Task: estimate the rev-vdW-DF2 result for In3Ga5Se5S3 (P3m1) (+0.75% biaxial strain in the (0001) plane).
Answer: harmonic mean of the directional hole effective masses 0.187 mₑ, ΔE vs. the undeformed cell 0.751 meV per atom and average of the two in-plane principal stresses (tension taken as positive) 0.713 GPa

Task: estimate the DFT (r2SCAN) result for PbGe₃SSe₃ (Cm, #8) (-0.75% uniaxial strain along [010]).
Answer: volume per atom 25 A^3/atom

Task: estimate the PBEsol+D3 result for KBaHgSb (P-43m, #215) (remark: doubtful: it includes the strain energy of another functional's geometry).
Answer: ΔE_f -0.6 eV per atom

Task: estimate the DFT (r2SCAN) result for Nb₃CrC₃ (R3m, #160) (+1.5% biaxial strain in the (0001) plane).
Answer: calculated bandgap 0.0 eV

Task: estimate the PET-MAD-S 1.6 (machine-learned potential) result for Zn₆SSeTe₄ (Cm, #8).
Answer: min. optical phonon freq. at Γ (imag. as negative) 41.76 cm⁻¹

Task: estimate the DFT-PBEsol result for LiBa₂O₆Br (Fm-3m, #225).
Answer: ρ_calc 5.917 g/cm3, average nearest-neighbour interatomic distance 2.057 Å, length of lattice vector a 8.008 Å and average nearest-neighbor distance at the 6-coordinate Li site 2.189 Å

Task: estimate the PET-MAD-S 1.6 (machine-learned potential) result for AuIn2 (Fm-3m) (+3% biaxial strain in the (110) plane).
Answer: ΔE vs. the undeformed cell 8.153 meV per atom and average of the two in-plane principal stresses (tension taken as positive) 1.762 GPa

In the lab, Sc (P63/mmc) shows a volume of 24.81 Å³/atom (diffraction).
Q: What does hybrid DFT (HSE06) give for alpha-scandium?
A: The volume per atom is 25 A^3/atom.

Q: What does SevenNet-0 (machine-learned potential) give for Rh₄CoAl₅ (P4/mmm, #123) (remark: without LO-TO splitting)?
A: The maximum zone-center phonon frequency (no LO-TO splitting) is 372 cm⁻¹.

Task: estimate the DFT (r2SCAN) result for AsTe (Fm-3m, #225) (-1% uniaxial strain along [001]).
Answer: volume per atom 26 A^3/atom

Q: What does AM05 give for ordered Ga₀.₅Al₀.₅Sb (Cm, #8) (remark: doubtful: it relaxed to a cell whose proportions differ from the given one's by over 8%)?
A: The density of states within about 0.2 eV of the Fermi energy is 0.349 states/eV per atom and the Fermi-surface average of v_F is 9.935 10⁵ m/s.

Task: estimate the rVV10 result for C₆H₁₈AlCl₃N₂ (Pnma, #62) (+2% uniaxial strain along [100]) (remark: doubtful).
Answer: harmonic mean of the directional hole effective masses 2.985 mₑ

Task: estimate the hybrid DFT (HSE06) result for YGaCO (P6₃mc, #186).
Answer: calculated smallest valence-to-conduction band gap at the same k-point 3.506 eV and optical transition energy (median) 6.608 eV

Task: estimate the hybrid DFT (HSE06) result for Pr₂ZnSi (P4/mmm, #123).
Answer: calculated bandgap 0.0 eV

Task: estimate the hybrid DFT (HSE06) result for Mo₃IrPtAl₃ (P3, #143) (P3 order with 50% unlike pairs).
Answer: calculated bandgap 0.0 eV

Task: estimate the DFT (r2SCAN) result for YAuAg (I4mm, #107).
Answer: density of states within about 0.2 eV of the Fermi energy 0.354 states/eV per atom and Fermi-surface average of v_F 6.473 10⁵ m/s